With r2SCAN, we obtain for rocksalt YS a volume of 21.1 Å³/atom. In experiments on it, the volume is 20.65 Å³/atom (diffraction).
With PBE+D3, we obtain for tetragonal BaO2 a volume of 17.3 Å³/atom. Measurements on BaO2 (I4/mmm) find a volume of 16.33 Å³/atom (diffraction).
Calculations on AlAs (under biaxial strain of -1.5% in the (001) plane) with PBE+D3(BJ) yield a volume of 22.4 Å³/atom. When unstrained AlAs (F-43m) is measured, the volume is 22.67 Å³/atom (diffraction).
Calculations on AlBAs2 [R3m, no. 160] with PET-OMAD-S (machine-learned potential) yield a volume of 18.2 Å³/atom.
With r2SCAN, we obtain for Ti3AlC [Pm-3m] (-1.5% biaxial strain in the (001) plane) a volume of 14.1 Å³/atom.
Calculations on NaCl-type CsF with PBEsol yield a volume of 26.4 Å³/atom. As measured, CsF (Fm-3m) has a volume of 27.11 Å³/atom (diffraction).
Calculations on alpha-Hf with MACE-MPA-0 (machine-learned potential) yield a volume of 22.4 Å³/atom. In experiments on it, the volume is 22.35 Å³/atom (diffraction).
With PET-OMat-S (machine-learned potential), we obtain for LiNi2Si [Fm-3m, no. 225] a volume of 10.6 Å³/atom.
With r2SCAN, we obtain for B2 OsSi a volume of 12.6 Å³/atom. When OsSi (P213) is measured, the volume is 13.22 Å³/atom (diffraction).
Calculations on Ta2WN3 [P-62m, no. 189] with r2SCAN yield a volume of 11.2 Å³/atom.
With PBE, we obtain for ScAlIn2 [P4/mmm] a volume of 21.1 Å³/atom.
Calculations on Ti2AlC MAX phase [P6_3/mmc, no. 194] with PBEsol yield a volume of 13.6 Å³/atom.
Calculations on Cu3Pt [Pm-3m] with MEAM (force field) yield a volume of 12.7 Å³/atom.
With rev-vdW-DF2, we obtain for TaW2 [Fmmm, no. 69] a volume of 16.5 Å³/atom.
With r2SCAN, we obtain for SrMg2N2 [P-3m1, no. 164] (under biaxial strain of -0.8% in the (0001) plane) a volume of 14.2 Å³/atom.
With r2SCAN, we obtain for TiTaN2 [P-3m1, no. 164] a volume of 10.3 Å³/atom.
With AIREBO (force field), we obtain for C [Fd-3m] (+1.6% biaxial strain in the (001) plane) a volume of 5.8 Å³/atom. In the lab, unstrained C (Fd-3m) shows a volume of 5.67 Å³/atom (293 K, diffraction).
With PET-OMat-S+D3(BJ) (machine-learned potential), we obtain for ZnO [F-43m, no. 216] (pressurized to 15 GPa) a volume of 11.1 Å³/atom. Experiment gives ZnO (P63mc) at ambient pressure a volume of 11.90 Å³/atom (293 K, diffraction).
Calculations on Zn2SSe [P3m1, no. 156] (under biaxial strain of +0.8% in the (0001) plane) with Stillinger-Weber (force field) yield a volume of 21.6 Å³/atom.
Calculations on hexagonal close-packed Y (pressurized to 2 GPa) with MEAM (force field) yield a volume of 31.8 Å³/atom. In the lab, Y (P63/mmc) at ambient pressure shows a volume of 33.79 Å³/atom (diffraction).
With PBEsol, we obtain for delta-TiH2 [Fm-3m, no. 225] a volume of 7.0 Å³/atom. Experiment gives it a volume of 7.25 Å³/atom (diffraction).
Calculations on tetragonal PdO [P4_2/mmc, no. 131] (pressurized to 10 GPa) with PBEsol yield a volume of 11.7 Å³/atom. In experiments on PdO (P42/mmc) at ambient pressure, the volume is 12.23 Å³/atom (diffraction).
Calculations on LiPN2 [I-42d] (at 10 GPa) with PET-OMat-S (machine-learned potential) yield a volume of 8.9 Å³/atom. Experiment gives LiPN2 (I-42d) at ambient pressure a volume of 9.31 Å³/atom (diffraction).
With r2SCAN, we obtain for Lu [P6_3/mmc, no. 194] a volume of 29.0 Å³/atom. In the lab, it shows a volume of 29.69 Å³/atom (diffraction).